Computed values

We ran vdW-DF-cx on CrRu3 (space group Pm-3m) and found that its density of states within about 0.2 eV of the Fermi level is 1.067 states/eV per atom and its mean Fermi velocity is 4.447 10⁵ m/s.

When quaternary Heusler MnFeCoGa (space group F-43m) is calculated with LAK, the density of states within about 0.2 eV of the Fermi level is 1.089 states/eV per atom, the mean Fermi velocity is 2.449 10⁵ m/s, the spin polarisation near the Fermi level is -67.53 % and the largest spin moment on one atom is 3.224 μB.

We ran SevenNet-0 (machine-learned potential) on CdPbCu4O6 (space group Pmm2) and found that its bulk modulus is 65 GPa.

We ran Stillinger-Weber (force field) on triclinic ordered ZnTe0.25S0.25Se0.5 (space group P1) and found that its bulk modulus is 79 GPa.

We ran SevenNet-l3i5+D3(BJ) (machine-learned potential) on tetragonal LaBaO2Br (space group I4mm) and found that its elastic constant C11 is 87.95 GPa, its elastic constant C12 is 28.92 GPa, its elastic constant C13 is 17.51 GPa, its elastic constant C33 is 47.95 GPa and its elastic constant C44 is -5.67 GPa.

When cubic tricopper nitride (+1.8% shear, axes [001] and [110]) is calculated with M06, the theoretical smallest direct gap is 2.514 eV. Experimentally, Cu3N (Pm-3m) has a smallest direct gap of 2.15 eV (film, direct, activated reactive evaporation).

We ran GGA-PBEsol on tetragonal Mg2GdAg (space group I4/mmm) (at a pressure of 3 GPa) and found that its density of states within about 0.4 eV of the Fermi level is 0.960 states/eV per atom and its largest spin moment on one atom is 7.164 μB.

When cubic RuCoPtAl (space group F-43m) is calculated with PET-OMat-S (machine-learned potential), the volume is 14 Å³/atom.

We ran PET-OMat-S (machine-learned potential) on W2IrCo2Si4 (space group P3m1) and found that its lowest optical phonon at the zone centre (negative if imaginary) is 76.21 cm⁻¹.

When tetragonal Mn2Ru3Pt2Ni3 (space group P4/mmm) is calculated with GGA-PBEsol, the density of states within about 0.2 eV of the Fermi level is 1.242 states/eV per atom, the spin polarisation near the Fermi level is 0.05 %, the shear modulus (Hill average) is 116.4 GPa, the Young's modulus (Hill average) is 290.0 GPa, the elastic constant C11 is 328.4 GPa and the elastic constant C12 is 59.40 GPa.

When tetragonal xenon(II) fluoride (XeF2) (space group I4/mmm) (-1.5% uniaxial strain parallel to [001]) is calculated with r²SCAN+D3(BJ), the electron effective mass is 1.28 m_e.

When Ba4Mg3Cu (space group P4/mmm) is calculated with r²SCAN, the formation energy is 0.0 eV/atom.

We ran AM05 on brookite TiO2 (space group Pbca) and found that its theoretical band gap is 2.3 eV. In experiments on TiO2 (Pbca), the band gap is 2.96 eV (brookite).

When Ni3PtCu4 (space group P2/m) is calculated with MACE-MPA-0 (machine-learned potential), the shear modulus (Hill average) is 69.17 GPa, the Young's modulus (Hill average) is 182.3 GPa, the Poisson's ratio (Hill average) is 0.318, the longitudinal speed of sound in a polycrystal is 4.918 km/s, the transverse speed of sound in a polycrystal is 2.541 km/s and the elastic Debye temperature is 368.7 K.

When low cristobalite (silicon(IV) oxide) is calculated with rev-vdW-DF2, the bulk modulus is 23 GPa. Experimentally, it has a bulk modulus of 11.5 GPa (single crystal, X-ray diffraction under pressure).

When orthorhombic caesium uranate (Cs2UO4) (space group Cmmm) is calculated with HSE, the longest distance from Cs to its first shell of neighbours is 3.082 Å.